DFT results

formula, symmetry, system, functional, remark, result, expt.
ZrWO5, Pmm2, -, PET-OMat-S (machine-learned potential), without LO-TO splitting, highest-frequency Γ mode without LO–TO splitting 873 cm^-1, -
C5Si7, "P3m1, No. 156", -, MACE-MPA-0 (machine-learned potential), -, incompressibility 138 GPa, -
ordered GeS0.25Se0.75, "Pm, No. 6", -, DFT-LDA, doubtful, harmonic mean of the directional hole effective masses 0.543 m₀, -
Ge5Si9, R3m, -, MACE-MPA-0 (machine-learned potential), -, volume per atom 21.3 Å3/atom, -
willemite-II Si3N4, I-43d, -1% biaxial strain in the (111) plane, SevenNet-0 (machine-learned potential), -, volume per atom 9.6 Å3/atom, "unstrained Si3N4 (P63/m): volume = 10.40 Å³/atom (295 K, diffraction)"
3R-MoSe2, -, (0001) in-plane biaxial strain of +1.5%, GFN1-xTB (tight binding), doubtful: it relaxed to a cell whose proportions differ from the given one's by over 8%, harmonic mean of the directional hole effective masses 1.049 m₀; strain energy 4.350 meV atom⁻¹; mean in-plane stress σ∥ (positive = tensile) 2.242 GPa, "MoSe2 (P63/mmc): hole mass = 0.6 m_e (monolayer, 80 K, micro-ARPES)"
MnFe3Co2Ni2, "Fmmm, No. 69", -, DFT-LDA, -, DOS within ~0.2 eV of EF 1.161 states/eV per atom; spin polarization P close to the Fermi level -64.09 %; largest local magnetic moment (spin contribution) 3.060 μ_B, -
PbZnTe2, R3m, -, r²SCAN, -, effective mass of electrons 0.41 m₀, -